Relaxed structures from a DFT study of Pd on Si's site in Si3N4 (P63/m)

They can include metastable forms and reference structures, such as a clean host or a free molecule. Learned potentials proposed many of the starting structures, and made any amorphous part.

A periodic cell (N48PdSi35, charge -2, atomic moments summing to 1.7 μB), relaxed in r2SCAN with forces of up to 0.18 eV/Å left:
84
Lattice="3.8028 -6.5866 5.8122 -7.6055 0 5.8122 -3.8028 -6.5866 -5.8122" pbc="T T T"
N -2.788 -8.759 -2.179
N -2.362 -4.534 -2.177
Si -4.016 -4.013 -2.152
N -6.369 -6.475 -2.11
N -1.097 -11.151 -0.939
N -1.532 -6.729 -0.767
Si -3.574 -9.292 -0.727
N -5.166 -8.576 -0.716
N -9.021 -6.798 -0.737
Si -6.224 -5.463 -0.718
Si -1.58 -5.017 -0.736
N -4.789 -4.489 -0.658
N -1.385 -1.966 -0.745
N 0.082 -8.363 0.574
N -7.601 -8.771 0.709
N -2.754 -8.764 0.722
Si -6.006 -8.113 0.736
Si -8.986 -7.718 0.726
Si -1.394 -7.637 0.702
N -2.386 -4.566 0.742
Si -3.999 -3.937 0.747
N -3.808 -2.22 0.72
Si -2.222 -1.531 0.717
Pd -0.423 -10.293 0.83
N -6.201 -6.397 0.753
Si -2.476 -12.11 2.227
Si -5.404 -11.655 2.18
N -3.814 -10.997 2.155
Si -3.579 -9.289 2.173
N -5.164 -8.56 2.186
N -9.003 -6.79 2.188
N -1.488 -6.76 2.198
Si -6.216 -5.443 2.196
Si 1.423 -5.405 2.192
Si -9.184 -5.044 2.161
Si -1.573 -5.042 2.193
N -4.794 -4.451 2.191
N -7.563 -4.39 2.218
N 0.02 -4.379 2.189
Si -7.384 -2.681 2.179
Si 0.215 -2.662 2.18
N -1.379 -1.972 2.182
N -1.039 -11.377 2.47
N -6.199 -11.177 3.625
Si -7.809 -10.51 3.642
N -7.605 -8.776 3.626
N -2.764 -8.796 3.615
N -0.03 -8.846 3.603
Si 1.56 -8.147 3.59
Si -1.379 -7.763 3.611
Si -8.989 -7.731 3.636
N 1.296 -6.439 3.581
N -2.414 -4.595 3.642
Si -4.004 -3.92 3.624
N -6.577 -2.174 3.632
N -3.811 -2.223 3.603
Si -2.226 -1.557 3.65
Si -5.171 -1.153 3.631
Si -6.01 -8.112 3.653
N -6.19 -6.38 3.654
Si -5.385 -11.639 5.103
N -3.764 -10.985 5.056
Si -3.566 -9.283 5.074
N -5.105 -8.513 5.07
N -1.432 -6.812 5.074
Si 1.351 -5.486 5.056
Si -6.192 -5.397 5.088
Si -1.599 -5.082 5.09
N -7.582 -4.373 5.106
N -4.807 -4.372 5.063
N -0.022 -4.412 5.093
Si -7.395 -2.654 5.081
N -6.083 -11.174 6.537
N -2.764 -8.788 6.536
Si -5.933 -8.001 6.51
Si -1.376 -7.755 6.531
N 1.316 -6.421 6.533
N -6.021 -6.273 6.538
N -2.439 -4.629 6.532
Si -4.01 -3.901 6.528
N -6.591 -2.156 6.539
N -5.14 -8.524 7.974
N -1.426 -6.801 7.981
N -4.801 -4.371 7.971

A periodic cell (N48PdSi35), relaxed in DD-RSH-CAM with forces of up to 0.23 eV/Å left:
84
Lattice="3.8028 -6.5866 5.8122 -7.6055 0 5.8122 -3.8028 -6.5866 -5.8122" pbc="T T T"
N -2.775 -8.769 -2.182
N -2.391 -4.57 -2.158
N -6.291 -6.435 -2.13
Si -4.012 -3.978 -2.127
N -1.086 -11.144 -0.94
Si -3.562 -9.31 -0.739
N -5.132 -8.556 -0.703
N -9.038 -6.776 -0.725
N -1.467 -6.757 -0.744
Si -6.24 -5.449 -0.709
Si -1.574 -5.028 -0.72
N -4.815 -4.452 -0.675
N -1.385 -1.968 -0.742
N 0.089 -8.504 0.636
N -2.641 -8.892 0.733
N -7.596 -8.768 0.719
Si -6.001 -8.104 0.732
Si -8.986 -7.723 0.725
Si -1.396 -7.648 0.713
N -6.205 -6.386 0.747
N -2.407 -4.596 0.74
Si -4.008 -3.927 0.748
N -3.805 -2.214 0.719
Si -2.217 -1.536 0.722
Pd -0.39 -10.311 0.809
Si -2.489 -12.103 2.211
Si -5.409 -11.663 2.172
N -3.818 -11.003 2.168
Si -3.572 -9.306 2.192
N -5.136 -8.545 2.171
N -9.026 -6.778 2.18
N -1.466 -6.777 2.187
Si -6.223 -5.432 2.189
Si 1.398 -5.408 2.18
Si -9.2 -5.04 2.189
Si -1.583 -5.045 2.193
N -7.594 -4.389 2.197
N -4.813 -4.422 2.19
N 0.008 -4.382 2.185
Si -7.375 -2.679 2.185
Si 0.213 -2.665 2.176
N -1.376 -1.966 2.186
N -1.036 -11.27 2.393
N -6.214 -11.177 3.615
Si -7.811 -10.503 3.596
N -7.596 -8.774 3.629
N -2.761 -8.802 3.628
N -0.02 -8.833 3.583
Si -5.997 -8.099 3.629
Si 1.572 -8.135 3.604
Si -1.38 -7.761 3.623
Si -8.985 -7.734 3.624
N -6.195 -6.375 3.639
N 1.316 -6.426 3.585
N -2.423 -4.604 3.638
Si -4.008 -3.908 3.627
N -6.576 -2.175 3.637
N -3.798 -2.203 3.634
Si -5.175 -1.15 3.64
Si -2.205 -1.545 3.656
Si -5.419 -11.627 5.09
N -3.804 -10.983 5.086
Si -3.571 -9.279 5.084
N -5.122 -8.516 5.066
N -1.42 -6.815 5.077
Si 1.33 -5.49 5.052
Si -6.202 -5.397 5.073
Si -1.608 -5.087 5.085
N -7.588 -4.374 5.096
N -4.809 -4.385 5.068
N -0.024 -4.418 5.088
Si -7.394 -2.655 5.085
N -2.772 -8.779 6.538
Si -5.886 -8.012 6.522
Si -1.376 -7.755 6.539
N 1.353 -6.411 6.532
N -6.116 -6.312 6.526
N -2.437 -4.628 6.529
Si -4.008 -3.898 6.519
N -6.589 -2.161 6.539
N -6.178 -11.105 6.555
N -5.141 -8.53 7.984
N -1.414 -6.801 7.989
N -4.812 -4.389 7.955

A periodic cell (N48PdSi35, net moment 4 μB), relaxed in HSE06 with forces of up to 0.15 eV/Å left:
84
Lattice="3.8028 -6.5866 5.8122 -7.6055 0 5.8122 -3.8028 -6.5866 -5.8122" pbc="T T T"
N -2.788 -8.759 -2.174
N -2.401 -4.592 -2.177
N -6.246 -6.424 -2.15
Si -4.005 -3.933 -2.125
N -1.13 -11.084 -0.95
Si -3.596 -9.275 -0.728
N -5.173 -8.563 -0.719
N -8.985 -6.81 -0.744
N -1.449 -6.762 -0.736
Si -6.199 -5.445 -0.718
Si -1.579 -5.035 -0.724
N -4.788 -4.439 -0.673
N -1.375 -1.961 -0.74
Pd -0.274 -10.491 0.726
N -7.598 -8.777 0.728
N -2.778 -8.774 0.728
N 0.021 -8.555 0.74
Si -6.009 -8.108 0.731
Si -8.975 -7.729 0.727
Si -1.446 -7.663 0.73
N -6.188 -6.387 0.739
N -2.4 -4.584 0.735
N -3.798 -2.199 0.713
Si -2.207 -1.522 0.721
Si -3.996 -3.915 0.753
Si -2.502 -12.066 2.209
Si -5.42 -11.664 2.166
N -3.839 -10.985 2.161
Si -3.6 -9.276 2.183
N -5.181 -8.559 2.187
N -8.985 -6.809 2.202
N -1.463 -6.761 2.195
Si -6.201 -5.439 2.187
Si 1.395 -5.409 2.173
Si -9.147 -5.081 2.198
Si -1.581 -5.036 2.191
N -7.563 -4.391 2.215
N -4.8 -4.427 2.187
N 0.013 -4.377 2.184
Si -7.376 -2.68 2.182
Si 0.219 -2.661 2.176
N -1.37 -1.966 2.178
N -1.131 -11.089 2.4
N -6.221 -11.212 3.627
Si -7.803 -10.505 3.578
N -2.788 -8.765 3.626
N -0.014 -8.799 3.599
Si -6.005 -8.105 3.646
Si 1.585 -8.125 3.61
Si -8.989 -7.746 3.646
Si -1.392 -7.741 3.625
N -6.186 -6.383 3.641
N 1.337 -6.415 3.589
N -2.422 -4.596 3.636
Si -4.007 -3.908 3.625
N -6.578 -2.168 3.631
N -3.798 -2.206 3.611
Si -2.211 -1.543 3.639
Si -5.17 -1.162 3.623
N -7.602 -8.787 3.684
N -3.757 -10.98 5.048
Si -5.342 -11.673 5.064
Si -3.575 -9.27 5.084
N -5.156 -8.551 5.088
N -1.41 -6.799 5.08
Si 1.302 -5.479 5.052
Si -6.209 -5.405 5.072
Si -1.613 -5.073 5.084
N -7.593 -4.374 5.093
N -4.82 -4.383 5.062
N -0.032 -4.397 5.092
Si -7.387 -2.656 5.082
N -6.045 -11.252 6.536
N -2.772 -8.773 6.537
Si -5.941 -8.035 6.535
Si -1.376 -7.748 6.532
N 1.379 -6.388 6.535
N -6.122 -6.324 6.525
N -2.448 -4.633 6.527
Si -4.013 -3.901 6.51
N -6.585 -2.153 6.537
N -4.816 -4.388 7.947
N -5.154 -8.548 7.985
N -1.406 -6.799 7.981

A periodic cell (N48PdSi35, net moment 2 μB), relaxed in HSE06 with forces of up to 0.20 eV/Å left:
84
Lattice="3.8028 -6.5866 5.8122 -7.6055 0 5.8122 -3.8028 -6.5866 -5.8122" pbc="T T T"
N -2.778 -8.759 -2.178
N -2.4 -4.583 -2.165
N -6.276 -6.435 -2.139
Si -4.016 -3.953 -2.125
N -1.111 -11.124 -0.954
Si -3.575 -9.293 -0.735
N -5.152 -8.562 -0.713
N -9.027 -6.776 -0.728
N -1.442 -6.763 -0.737
Si -6.218 -5.452 -0.716
Si -1.579 -5.033 -0.718
N -4.804 -4.451 -0.67
N -1.374 -1.965 -0.736
Pd -0.318 -10.384 0.729
N -7.603 -8.771 0.72
N -2.709 -8.824 0.725
N 0.073 -8.558 0.721
Si -6.005 -8.112 0.73
Si -8.982 -7.72 0.726
Si -1.411 -7.661 0.726
N -6.201 -6.392 0.741
N -2.408 -4.598 0.74
N -3.798 -2.207 0.728
Si -2.209 -1.529 0.725
Si -4.006 -3.921 0.751
Si -2.488 -12.08 2.212
Si -5.414 -11.658 2.162
N -3.829 -10.994 2.162
Si -3.577 -9.293 2.185
N -5.154 -8.554 2.176
N -9.022 -6.775 2.183
N -1.447 -6.77 2.192
Si -6.214 -5.443 2.185
Si 1.388 -5.42 2.176
Si -9.178 -5.042 2.199
Si -1.582 -5.041 2.194
N -7.579 -4.392 2.201
N -4.813 -4.425 2.189
N 0.01 -4.379 2.185
Si -7.365 -2.679 2.185
Si 0.22 -2.664 2.178
N -1.37 -1.969 2.184
N -1.098 -11.154 2.401
N -6.219 -11.184 3.614
Si -7.817 -10.509 3.58
N -7.602 -8.781 3.639
N -2.767 -8.779 3.625
N -0.011 -8.816 3.618
Si -6.001 -8.11 3.633
Si 1.58 -8.136 3.612
Si -1.373 -7.751 3.629
Si -8.984 -7.734 3.63
N -6.199 -6.385 3.638
N 1.318 -6.43 3.585
N -2.429 -4.605 3.635
Si -4.015 -3.911 3.627
N -6.568 -2.173 3.637
N -3.802 -2.206 3.631
Si -2.21 -1.547 3.648
Si -5.17 -1.147 3.635
Si 1.315 -5.489 5.048
Si -5.379 -11.631 5.06
N -3.779 -10.982 5.067
Si -3.563 -9.272 5.08
N -5.129 -8.532 5.073
N -1.413 -6.802 5.081
Si -6.216 -5.413 5.073
Si -1.613 -5.076 5.085
N -7.593 -4.376 5.093
N -4.822 -4.398 5.064
N -0.029 -4.408 5.089
Si -7.387 -2.658 5.085
N -6.108 -11.101 6.537
N -2.766 -8.775 6.538
Si -5.899 -8.039 6.531
Si -1.37 -7.749 6.536
N 1.373 -6.399 6.535
N -6.142 -6.338 6.525
N -2.447 -4.621 6.527
Si -4.021 -3.901 6.51
N -6.584 -2.157 6.539
N -4.817 -4.405 7.943
N -5.132 -8.535 7.991
N -1.411 -6.796 7.985

A periodic cell (N48PdSi35, charge +2), relaxed in DD-RSH-CAM:
84
Lattice="3.8028 -6.5866 5.8122 -7.6055 0 5.8122 -3.8028 -6.5866 -5.8122" pbc="T T T"
N -2.777 -8.783 -2.179
N -6.239 -6.408 -2.154
N -2.398 -4.59 -2.154
Si -3.997 -3.943 -2.111
N -1.049 -11.219 -0.945
Si -3.597 -9.295 -0.747
N -5.152 -8.547 -0.712
N -9.036 -6.788 -0.73
N -1.446 -6.774 -0.732
Si -6.214 -5.441 -0.714
Si -1.575 -5.033 -0.703
N -4.812 -4.428 -0.682
N -1.382 -1.973 -0.741
Pd -0.307 -10.376 0.712
N -2.683 -8.88 0.722
N -7.599 -8.77 0.736
N 0.066 -8.568 0.741
Si -6.009 -8.101 0.727
Si -8.988 -7.742 0.722
Si -1.478 -7.637 0.73
N -6.201 -6.38 0.734
N -2.413 -4.605 0.741
N -3.801 -2.21 0.708
Si -2.215 -1.539 0.721
Si -4.005 -3.918 0.751
Si -2.516 -12.091 2.191
N -3.827 -10.993 2.162
Si -3.596 -9.295 2.191
N -5.159 -8.548 2.175
N -9.035 -6.792 2.183
N -1.452 -6.776 2.19
Si -6.208 -5.437 2.179
Si 1.389 -5.396 2.172
Si -9.156 -5.077 2.248
Si -1.587 -5.035 2.194
N -7.594 -4.391 2.182
N -4.82 -4.411 2.186
N 0.005 -4.382 2.182
Si -7.362 -2.679 2.182
Si 0.209 -2.666 2.171
N -1.374 -1.966 2.178
N -1.04 -11.218 2.376
N -0.012 -8.811 3.548
N -6.212 -11.19 3.595
Si -7.794 -10.509 3.552
N -2.77 -8.794 3.622
Si -6.001 -8.093 3.629
Si 1.59 -8.128 3.616
Si -1.39 -7.754 3.627
Si -9.003 -7.748 3.635
N -6.204 -6.378 3.634
N 1.358 -6.41 3.59
N -2.429 -4.604 3.632
Si -4.009 -3.9 3.622
N -6.579 -2.178 3.633
N -3.797 -2.191 3.633
Si -2.202 -1.54 3.64
Si -5.181 -1.161 3.624
N -7.606 -8.789 3.702
Si -5.357 -11.668 5.006
N -3.795 -10.978 5.076
Si -3.566 -9.268 5.08
N -5.146 -8.539 5.076
N -1.405 -6.809 5.073
Si 1.274 -5.508 5.062
Si -6.209 -5.394 5.062
Si -1.619 -5.084 5.075
N -7.595 -4.379 5.089
N -4.816 -4.386 5.06
N -0.029 -4.408 5.085
Si -7.392 -2.661 5.083
N -6.136 -11.12 6.533
N -2.777 -8.773 6.533
Si -5.837 -7.99 6.533
Si -1.371 -7.755 6.531
N 1.353 -6.407 6.533
N -6.142 -6.324 6.523
N -2.443 -4.627 6.516
Si -4.011 -3.898 6.5
N -6.59 -2.164 6.536
N -4.814 -4.392 7.942
N -5.145 -8.546 7.986
N -1.405 -6.803 7.98
Si -1.609 -5.086 7.952

A periodic cell (N48PdSi35, net moment 2 μB), relaxed in DD-RSH-CAM with forces of up to 0.15 eV/Å left:
84
Lattice="3.8028 -6.5866 5.8122 -7.6055 0 5.8122 -3.8028 -6.5866 -5.8122" pbc="T T T"
N -2.792 -8.761 -2.176
N -6.22 -6.417 -2.154
N -2.41 -4.608 -2.181
Si -3.983 -3.915 -2.086
N -1.128 -11.086 -0.959
Si -3.591 -9.28 -0.728
N -5.169 -8.56 -0.718
N -8.98 -6.814 -0.745
N -1.457 -6.768 -0.735
Si -6.201 -5.439 -0.712
Si -1.579 -5.048 -0.722
N -4.788 -4.435 -0.665
N -1.381 -1.958 -0.743
Pd -0.286 -10.451 0.713
N -7.596 -8.778 0.718
N -2.768 -8.783 0.732
N 0.029 -8.525 0.748
Si -6.011 -8.104 0.73
Si -8.977 -7.736 0.726
Si -1.427 -7.666 0.734
N -6.185 -6.382 0.739
N -2.398 -4.587 0.737
N -3.797 -2.199 0.719
Si -2.209 -1.521 0.72
Si -3.99 -3.914 0.762
Si -2.537 -12.082 2.206
Si -5.42 -11.665 2.17
N -3.835 -10.977 2.164
Si -3.607 -9.263 2.18
N -5.181 -8.551 2.185
N -8.984 -6.817 2.201
N -1.481 -6.761 2.201
Si -6.201 -5.435 2.19
Si 1.398 -5.407 2.168
Si -9.148 -5.092 2.187
Si -1.58 -5.04 2.195
N -7.567 -4.394 2.214
N -4.797 -4.423 2.192
N 0.012 -4.378 2.183
Si -7.385 -2.682 2.182
Si 0.217 -2.663 2.176
N -1.371 -1.965 2.175
N -1.113 -11.094 2.396
N -6.216 -11.212 3.627
Si -7.805 -10.51 3.58
N -2.778 -8.787 3.624
N -0.017 -8.8 3.615
Si -6.013 -8.105 3.645
Si 1.582 -8.116 3.603
Si -8.984 -7.756 3.646
Si -1.395 -7.741 3.625
N -6.186 -6.38 3.641
N 1.324 -6.414 3.583
N -2.418 -4.593 3.641
Si -4.002 -3.907 3.629
N -6.581 -2.169 3.629
N -3.794 -2.204 3.611
Si -2.206 -1.546 3.639
Si -5.172 -1.167 3.625
N -7.599 -8.791 3.654
N -3.761 -10.984 5.049
Si 1.318 -5.469 5.04
Si -5.35 -11.677 5.072
Si -3.583 -9.273 5.085
N -5.155 -8.545 5.085
N -1.418 -6.803 5.081
Si -6.205 -5.401 5.072
Si -1.608 -5.076 5.087
N -7.597 -4.376 5.088
N -4.815 -4.38 5.062
N -0.031 -4.401 5.094
Si -7.394 -2.658 5.079
N -6.063 -11.272 6.54
N -2.775 -8.777 6.538
Si -5.957 -8.031 6.534
Si -1.379 -7.753 6.532
N 1.389 -6.382 6.536
N -6.117 -6.316 6.521
N -2.442 -4.632 6.53
Si -4.01 -3.902 6.511
N -6.59 -2.155 6.533
N -4.81 -4.391 7.945
N -5.156 -8.544 7.983
N -1.393 -6.8 7.981
